Calculated properties

Measurements on InTaO4 (P2/c) find a volume of 11.98 Å³/atom (diffraction). Calculations on wolframite indium tantalate (P2/c, No. 13) with r²SCAN yield a V/N of 12.1 Å³/atom.
Calculations on P212121 BaSiO3(001) on P63/mmc InGaO3(0001) with r²SCAN+rVV10 yield a work of separation of 1.14 J m⁻², a minimum interfacial distance of 1.90 Å and an interface dipole (ID) of -1.62 eV.
With r²SCAN, we obtain for the (1 0 0) surface of spinel zinc gallate (Fd-3m, No. 227) (differently terminated) (remark: may be polar) a surface energy per unit area of 1.89 J m⁻².
With r²SCAN+rVV10 with HSE06 band edges, we obtain for a film of HoRh(110) on cubic ZnS(110) (remark: this method failed a lab check: a barrier's change between two metals on one substrate; 4f levels left out) an n-type Schottky barrier height of 1.15 eV and a p-type Schottky barrier height of 2.26 eV.
With r²SCAN+rVV10, we obtain for SrSnO3(001) (orthorhombic perovskite structure) with a Bi(0001) overlayer (remark: this method failed a lab check: a work of adhesion's change between two substrates) a work of separation of 0.520 J m⁻², a W_adh (upper limit 2 × metal surface energy) of 0.517 J m⁻² and an equilibrium contact angle of 48.6 deg.
With r²SCAN+rVV10, we obtain for BeO(11-20) deposited on BaS(100) a work of separation of 0.586 J m⁻², a minimum interfacial distance of 2.34 Å and an interface dipole (ID) of 1.06 eV.
With r²SCAN+rVV10, we obtain for AuSn4(001) deposited on V2AlC(0001) a work of separation of 3.15 J m⁻², a minimum interfacial distance of 2.69 Å and a work function difference (AuSn4 minus V2AlC) of -0.614 eV.
With r²SCAN+rVV10, we obtain for CoSi(100) deposited on PbS(100) (remark: this method failed a lab check: work of separation) a work of separation of 1.45 J m⁻².
Calculations on a TiO2(100) [P4_2/mnm]/Cs2HgO2(001) stack with r²SCAN+rVV10 with HSE06 band edges yield a valence-band edge of TiO2 above that of Cs2HgO2 of -2.28 eV and a conduction-band edge of TiO2 above that of Cs2HgO2 of -2.31 eV.
Calculations on Sn(100) deposited on ThNi2(10-10) with r²SCAN+rVV10 yield a work of separation of 2.97 J m⁻², a minimum interfacial distance of 2.46 Å and a work function difference (Sn minus ThNi2) of -0.667 eV.
With r²SCAN+rVV10, we obtain for BaNbO3(110) deposited on CuInSe2(110) a minimum interfacial distance of 2.23 Å and an interface dipole (ID) of -1.07 eV.
Calculations on P63/mcm Y5Si3(10-10) on Pm-3m YAg(110) with r²SCAN+rVV10 yield a work of separation of 2.34 J m⁻², a minimum interfacial distance of 2.74 Å and a work function difference (Y5Si3 minus YAg) of -0.413 eV.
With r²SCAN+rVV10, we obtain for P63/mcm Hf5Al3N(0001) on P63/mmc Ru(0001) a work of separation of 4.83 J m⁻², a minimum interfacial distance of 2.42 Å and a work function difference (Hf5Al3N minus Ru) of -0.583 eV.
With r²SCAN+rVV10 with HSE06 band edges, we obtain for Fm-3m K2O(111) on Fm-3m MgSe(100) a valence-band edge of K2O above that of MgSe of 1.75 eV and a conduction-band edge of K2O above that of MgSe of 2.43 eV.
With r²SCAN+rVV10 with HSE06 band edges, we obtain for P42/mnm MgF2(100) on I4/mmm SrO2(001) a valence-band edge of MgF2 above that of SrO2 of -5.40 eV and a conduction-band edge of MgF2 above that of SrO2 of -0.478 eV.
With r²SCAN+rVV10, we obtain for F-43m DyNiSb(110) on I-42d CuInS2(110) a work of separation of 1.44 J m⁻², a minimum interfacial distance of 2.29 Å and an interface dipole (ID) of -1.19 eV.
With r²SCAN+rVV10, we obtain for Al(111) deposited on BiGaO3(010) a minimum interfacial distance of 3.21 Å and an interface dipole (ID) of 0.404 eV.
With r²SCAN+rVV10 with HSE06 band edges, we obtain for a cubic ZnS(111)A/TeO2(110) stack a valence-band edge of ZnS above that of TeO2 of -0.428 eV and a conduction-band edge of ZnS above that of TeO2 of -1.15 eV.
Calculations on PtCoO2(0001) deposited on MgB4(100) with r²SCAN+rVV10 (remark: this method failed a lab check: work of separation) yield a work of separation of 4.53 J m⁻².
With r²SCAN+rVV10 with HSE06 band edges, we obtain for an AlInN2(010) [wurtzite (10-10)]/CaHBr(001) stack a valence-band edge of AlInN2 above that of CaHBr of 1.90 eV and a conduction-band edge of AlInN2 above that of CaHBr of -0.737 eV.
Calculations on Fm-3m Ag(110) on P63mc InN(11-20) with r²SCAN+rVV10 with HSE06 band edges (remark: this method failed a lab check: a barrier's change between two metals on one substrate) yield an n-type Schottky barrier height of -0.488 eV and a p-type Schottky barrier height of 1.17 eV.
Calculations on antimonene on ZnPS3 with HSE06 with r²SCAN's spin-orbit shift yield a theoretical energy gap of ZnPS3 of 3.43 eV and a theoretical energy gap of antimonene of 1.47 eV.
Calculations on a film of WP2(021) on MgH2(110), lattice match 3 with r²SCAN+rVV10 with HSE06 band edges (remark: this method failed a lab check: a barrier's change between two metals on one substrate) yield an n-type Schottky barrier height of 1.07 eV and a p-type Schottky barrier height of 3.81 eV.
With r²SCAN with HSE06 band edges, we obtain for Os on InAlAs2(001) (remark: this method failed a lab check: a barrier's change between two contacts on one III–V crystal; this method failed a lab check: a barrier's change between two nitrides or other such compounds on Si or Ge) an n-type Schottky barrier height of 0.606 eV and a p-type Schottky barrier height of 0.754 eV.
Calculations on Ta2O5(111) (B-type pentoxide structure) with a Ni(001) overlayer with r²SCAN+rVV10 (remark: this method failed a lab check: a work of adhesion's change between two substrates) yield a work of separation of 1.62 J m⁻², a W_adh (upper limit 2 × metal surface energy) of 1.62 J m⁻² and an equilibrium contact angle of 116 deg.
With r²SCAN+rVV10, we obtain for BaO-terminated BaSnO3(001) (cubic perovskite structure) with a Cu(001) overlayer an equilibrium interface separation deq of 2.48 Å.
Calculations on Pd3B(001) deposited on NdRhO3(100) with r²SCAN+rVV10 (remark: this method failed a lab check: work of separation) yield a work of separation of 2.47 J m⁻².
Calculations on Mo(110) deposited on Si2N2O(110) with r²SCAN+rVV10 (remark: this method failed a lab check: work of separation) yield a work of separation of 2.48 J m⁻².
With r²SCAN+rVV10, we obtain for NdCd(110) deposited on InGaN2(100) [wurtzite (11-20)] (remark: this method failed a lab check: work of separation) a work of separation of 2.58 J m⁻².
Calculations on the ZrSSe/MoTe2 vdW heterojunction with HSE06 with r²SCAN's spin-orbit shift (remark: unreliable, as it has next to no gap) yield a theoretical energy gap of MoTe2 of 1.37 eV and a theoretical energy gap of ZrSSe of 1.38 eV.
Calculations on the MoxW1−xS2 (x = 0.5)/HfS2 vdW heterojunction with r²SCAN+rVV10 with HSE06 band edges (remark: this method failed a lab check: barrier for holes) yield a valence-band edge of HfS2 above that of Mo0.5W0.5S2 of -0.798 eV.
As measured, Pt on CdSe has a Schottky barrier for electrons of 0.37 eV (300 K). Calculations on Pt on CdSe(000-1) with r²SCAN with HSE06 band edges (remark: this method failed a lab check: a barrier's change between two contacts on one III–V crystal; this method failed a lab check: a barrier's change between two nitrides or other such compounds on Si or Ge) yield an n-type Schottky barrier height of 0.0536 eV and a p-type Schottky barrier height of 1.36 eV.